Simulation summary

Formula  Symmetry  Case  Method  Remark  Ionisation energy [eV]  experiment
(010)-oriented orthorhombic Ag3SbS4 surface  Pmn21  -  r2SCAN  -  5.78  -
(010)-oriented monoclinic Ba6ScAl4IrO15 surface  Pc  -  r2SCAN  -  4.43  -
(310)-oriented orthorhombic Tl2GeO3 surface  Cmc21  -  r2SCAN  -  4.52  -
(20-1)-oriented monoclinic AlWO4 surface  C2/m  -  r2SCAN  -  5.73  -
HoWO4Cl  P4/nmm  (001) surface  r2SCAN  4f levels left out  8.45  -
SnTa4O11  P6322  (11-20) surface  r2SCAN  -  7.10  -
(010)-oriented monoclinic La2SbN surface  C2/c  -  r2SCAN+rVV10  -  3.80  -
(10-14)-oriented rhombohedral La2CoAlO6 surface  R-3  spin polarization neglected  r2SCAN  -  5.53  -
cubic SrTiO3  Pm-3m  (110) surface  r2SCAN  -  6.28  SrTiO3 (cubic perovskite, Pm-3m): ionisation energy = 7.5 eV ((001) face, photoelectron spectroscopy)
Sc3ZrRh4SbTe3  P-43m  (110) surface  r2SCAN  -  3.74  -
(110)-oriented cubic TaCoGe surface  F-43m  spin polarization neglected  r2SCAN  -  4.51  -
CaYSi2Te6  P-1  (1-10) surface  r2SCAN+rVV10  -  5.48  -